Compound	Space group	Case	Method	Result	lab value
strontium gallate	P2_1	-	r2SCAN	lowest ω_opt(Γ) (< 0 if imaginary) 65.99 cm^-1; ⟨ε∞⟩ 3.168; static refractive index n(0) averaged over directions 1.780	-
Mn2SnS4	Cmmm	-	HSE06	lowest ω_opt(Γ) (< 0 if imaginary) 73.54 cm^-1	-
VIrSb	F-43m	at 2.5 GPa	PBEsol	lowest ω_opt(Γ) (< 0 if imaginary) 204.6 cm^-1	-
TlSiS3	P-31m	-	LDA	lowest ω_opt(Γ) (< 0 if imaginary) 23.94 cm^-1	-
CsK2Tl2H5	C2/m	-	r2SCAN	lowest ω_opt(Γ) (< 0 if imaginary) -253.2 cm^-1	-
Sc2SbBi	P6_3/mmc	+1% biaxial strain in the (0001) plane	r2SCAN	lowest ω_opt(Γ) (< 0 if imaginary) 57.07 cm^-1	-
Mo2SSeTe2	R3m	-	LDA	lowest ω_opt(Γ) (< 0 if imaginary) 30.41 cm^-1	-
Mg2ScPd2	C2/m	+1.6% uniaxial strain along [001], other dimensions held	PET-OMAD-S (machine-learned potential)	lowest ω_opt(Γ) (< 0 if imaginary) 77.40 cm^-1	-
θ-alumina	-	+1.6% uniaxial strain along [100]	PBEsol	lowest ω_opt(Γ) (< 0 if imaginary) 184.2 cm^-1; average κL at 300 K 35.33 W m-1 K-1; κl,avg (300 K, no isotope scattering) 35.39 W m-1 K-1	unstrained Al2O3 (corundum (sapphire), R-3c): thermal conductivity 36 W/(m K) (298 K)
AuGeBi	P3m1	-	HSE06	lowest ω_opt(Γ) (< 0 if imaginary) 82.34 cm^-1	-
Cd2Zn4S3Se3	P3m1	+1% biaxial strain in the (10-10) plane	PBEsol	lowest ω_opt(Γ) (< 0 if imaginary) 27.53 cm^-1	-
La2TiNbGe2	P-4m2	+2% biaxial strain in the (001) plane	PBEsol	lowest ω_opt(Γ) (< 0 if imaginary) 73.28 cm^-1	-
Bi4As2TeSe3	Cm	-	r2SCAN	lowest ω_opt(Γ) (< 0 if imaginary) 30.31 cm^-1	-
α-TeO2	P41212	-	r2SCAN	lowest ω_opt(Γ) (< 0 if imaginary) 56.07 cm^-1; ⟨ε∞⟩ 5.006; static refractive index n(0) averaged over directions 2.237; birefringence (ne − no) 0.142	electronic permittivity 5.38 (alpha, tetragonal paratellurite, single crystal, along c, 300 K, FT-IR reflectance), refractive index 2.26 (at 633 nm), size of the birefringence 0.16 (paratellurite, single crystal, at 589 nm)
CaZnO2	P-4m2	-	PBEsol	lowest ω_opt(Γ) (< 0 if imaginary) 183.0 cm^-1; ⟨ε∞⟩ 4.586; static refractive index n(0) averaged over directions 2.142	-
Sr6Ag3AlSn2	C2	+2% uniaxial strain along [001]	SevenNet-0 (machine-learned potential)	lowest ω_opt(Γ) (< 0 if imaginary) 45.75 cm^-1	-
In3Al2P3As2	R3m	at 1.5 GPa	GFN1-xTB (tight binding)	lowest ω_opt(Γ) (< 0 if imaginary) 16.38 cm^-1	-
AgMgBi	C2/m	-	PBEsol	lowest ω_opt(Γ) (< 0 if imaginary) 33.49 cm^-1	-
CsRbTl2Hg2S4	P2	-	r2SCAN	lowest ω_opt(Γ) (< 0 if imaginary) 13.37 cm^-1; ⟨ε∞⟩ 4.594; static refractive index n(0) averaged over directions 2.143	-
Cd3Pt4Al	I4/mmm	-	r2SCAN	lowest ω_opt(Γ) (< 0 if imaginary) 64.42 cm^-1	-
CaPd3B	P4mm	+4.5% shear strain between [001] and [110]	HSE06	lowest ω_opt(Γ) (< 0 if imaginary) 105.8 cm^-1	-
Cs2NaCdF6	Fm-3m	+1.2% biaxial strain in the (001) plane	PBEsol	lowest ω_opt(Γ) (< 0 if imaginary) 64.40 cm^-1	-
Mg2Cd2ZnSe5	Imm2	-	r2SCAN	lowest ω_opt(Γ) (< 0 if imaginary) 36.53 cm^-1; average κL at 300 K 5.964 W m-1 K-1; κl,avg (300 K, no isotope scattering) 6.147 W m-1 K-1	-
AgMg2GaO4	I-42m	-	SevenNet-0 (machine-learned potential)	lowest ω_opt(Γ) (< 0 if imaginary) 72.00 cm^-1	-
PtAl4	R-3m	-	r2SCAN	lowest ω_opt(Γ) (< 0 if imaginary) 89.50 cm^-1	-
Ti3NbIn2	P4/mmm	at 10 GPa	HISS+SOC	lowest ω_opt(Γ) (< 0 if imaginary) 106.6 cm^-1	-
BaZrN2	I-42d	-	PBEsol	lowest ω_opt(Γ) (< 0 if imaginary) 101.7 cm^-1	-
Ta2Mo3	R-3m	-	HSE06	lowest ω_opt(Γ) (< 0 if imaginary) 155.9 cm^-1	-
ZnRhIn2	P4/mmm	-	SevenNet-0 (machine-learned potential)	lowest ω_opt(Γ) (< 0 if imaginary) -48.83 cm^-1	-
SrAgO2	P4/mmm	+1.6% uniaxial strain along [001], other dimensions held	PBEsol	lowest ω_opt(Γ) (< 0 if imaginary) 91.00 cm^-1	-
lithium hexafluoroarsenate	Fm-3m	on the lattice of LiPF6	r2SCAN	lowest ω_opt(Γ) (< 0 if imaginary) -102.8 cm^-1	-
Hf4InB2P	P-6m2	-	PBEsol	lowest ω_opt(Γ) (< 0 if imaginary) 58.21 cm^-1; phonon contribution to the basal-plane electrical resistivity at 300 K 33.06 micro-ohm cm; phonon-induced electrical resistivity in the c direction at 300 K 456.1 micro-ohm cm; electron-phonon coupling constant λ 0.585; electronic mean free path ℓ at 300 K 3.562 nm	-